Calculated properties

According to PBEsol, iron aluminate spinel (+2.25% biaxial strain in the (001) plane) has a density of 4.229 g/cm3, an avg. NN distance rNN of 1.915 angstrom, a shortest center-to-vertex distance in the Fe coordination polyhedron of 1.981 angstrom, a first-shell Fe bond distance (max.) of 1.981 angstrom and an εzz (z normal to the (001) plane) of -2.770 %. Experimentally, unstrained FeAl2O4 (spinel, Fd-3m) has a density of 4.28 g/cm³ (298 K, X-ray).
At the PBE level, ordered Ge0.5Si0.5O2 (C222_1, #20) (+2.4% shear strain between [010] and [100]) (remark: doubtful) shows a shortest center-to-vertex distance in the Ge coordination polyhedron of 1.768 angstrom and a first-shell Ge bond distance (max.) of 1.771 angstrom.
At the PBE+D3(BJ) level, AlGa3B2P6 (P-6m2, #187) shows a mean density of states in a window of roughly ±0.4 eV centred on EF of 0.331 states/eV per atom.
According to LDA, a sheet of HfZrVSe6 has a magnetic moment per atom of 0.20 μ_B/atom.
At the PBE level, Co4ScSi (P-6m2, #187) (-1.2% biaxial strain in the (0001) plane) shows a mean density of states in a window of roughly ±0.2 eV centred on EF of 1.171 states/eV per atom, a spin polarisation of the electronic states near the Fermi level of -56.41 %, a largest on-site spin moment of 1.310 Bohr magnetons, an E_strain of 3.303 meV/atom and a mean biaxial stress (tension positive) of -3.017 GPa.
At the r²SCAN level, MnNi2Ge (Fm-3m, #225) (on the lattice of Ni2MnSn) shows a mean density of states in a window of roughly ±0.2 eV centred on EF of 0.685 states/eV per atom, a mean Fermi speed of 4.227 10⁵ m/s, a spin polarisation of the electronic states near the Fermi level of -35.05 % and a largest on-site spin moment of 3.919 Bohr magnetons.
At the MACE-MPA-0 (machine-learned potential) level, B2 ruthenium aluminide (Pm-3m, #221) (-1% biaxial strain in the (001) plane) shows a mean atomic volume of 13.4 Å³/atom. As measured, unstrained RuAl (Pm-3m) has a volume of 13.39 Å³/atom (diffraction).
At the PET-MAD-S 1.6 (machine-learned potential) level, Ag3Ta (Pm-3m, #221) shows a mean atomic volume of 17.2 Å³/atom.
At the PBE level, NbBiSr2O6 (P4/mmm, #123) (at 10 GPa) shows a mean atomic volume of 14.5 Å³/atom.
According to PBE+D3, anatase-type SnO2 (I41/amd) has an effective mass of electrons of 0.22 m0. Measurements on SnO2 (P42/mnm) find an electron mass of 0.3 m_e (density-of-states).
At the PBEsol level, Sc2RuN2O2 (P-6m2) shows a mean atomic volume of 11.6 Å³/atom.
At the PET-OMAD-S (machine-learned potential) level, Al4Ga4NP7 (Cm, #8) shows a formation energy per atom of -0.45 eV per atom.